DFT results

rSCAN predicts that VMoO5 (space group P4/n) has a highest spin moment of any atom of 0.962 μB. Experiment gives it an ordered moment of 0.41 μB (for V, 2 K, neutron powder diffraction).

MS2 predicts that a 2D form of NbAsBr has a density of states within about 0.2 eV of the Fermi energy of 0.999 states/eV per atom.

MACE-MPA-0 (machine-learned potential) predicts that the scandium aluminum oxide ScAlO3 (space group P4/mbm, #127) has an enthalpy of formation of -3.20 eV per atom.

GFN1-xTB (tight binding) predicts that WMoS2Se2 (space group Pm) (-4.5% biaxial strain in the (001) plane, other dimensions held) (remark: doubtful) has a conduction-band effective mass of 0.53 m₀.

HSE06@PBE gives ordered Ge0.5Si0.5N (space group R3m, #160) a theoretical VBM–CBM gap of 2.42 eV.

DFT (PBE) gives the cobalt nickel silicide CoNi3Si8 (space group Pmmm, #47) (-1% biaxial strain in the (001) plane) a longest center-to-vertex distance in the Si coordination polyhedron of 2.361 angstrom and an out-of-plane strain ε⊥ for the (001) orientation of 0.805 %.

DFT (PBEsol) gives ThCr2Si2-type SrPd2Sb2 (+1.5% biaxial strain in the (001) plane) an out-of-plane strain ε⊥ for the (001) orientation of -1.565 %.

DFT-LDA predicts that hexagonal close-packed Ti has a density of states within about 0.2 eV of the Fermi energy of 1.063 states/eV per atom, a G_Hill of 37.99 GPa, a VRH-averaged elastic modulus E of 103.7 GPa, a c11 of 178.9 GPa, a c12 of 107.1 GPa and a c13 of 93.21 GPa. In experiments on it, the shear modulus is 45.6 GPa (α), the Young's modulus is 117 GPa (hcp), the C11 is 162.4 GPa (α, hexagonal close-packed, single crystal, 298 K, adiabatic), the C12 is 92 GPa (hcp alpha, single crystal, ultrasonic) and the C13 is 69 GPa (hcp alpha, single crystal, ultrasonic).

GLLB-SC gives the cadmium sulfide CdS (space group P6_3mc, #186) (+0.5% biaxial strain in the (10-10) plane) a hole effective mass (harmonic mean over directions) of 0.410 m₀. Measurements on unstrained CdS (wurtzite, P63mc) find a hole mass of 0.8 m_e.

r2SCAN meta-GGA predicts that the nickel tungsten oxide Ni3WO6 (space group R3, #146) has a magnetization M of 0.20 μ_B/atom.

DFT (PBEsol) gives Te (space group Pbam, #55) (at 4 GPa) a crystal density of 7.244 g/cc, a mean nearest-neighbour distance of 3.063 angstrom and a min. NN distance for Te of 3.063 angstrom. In the lab, Te (hexagonal-rhombohedral, P3121) at ambient pressure shows a density of 6.25 g/cm³.

WC predicts that CdZn3SSe3 (space group R3m) has a volume per atom of 22.8 Å^3/atom.

r2SCAN meta-GGA gives the calcium zinc oxide Ca3ZnO4 (space group P-6m2, #187) a volume per atom of 15.3 Å^3/atom.

DFT (PBEsol) gives B8 BaO (-1.6% uniaxial strain along [1-100]) a volume per atom of 19.8 Å^3/atom.

DFT (PBEsol) gives NaBS2 (space group P2_1/c, #14) a lattice constant a of 7.231 angstrom, a lattice constant b of 5.458 angstrom, a c lattice constant of 10.79 angstrom, a crystal density of 1.633 g/cc, a mean nearest-neighbour distance of 2.045 angstrom and a ∠(a, c) of the conventional cell of 110.7 °.

PBE+D3(BJ) gives WMoSSe3 (space group Pmn2_1, #31) (+0.5% biaxial strain in the (010) plane) a longest center-to-vertex distance in the W coordination polyhedron of 2.533 angstrom and an out-of-plane strain ε⊥ for the (010) orientation of -0.191 %.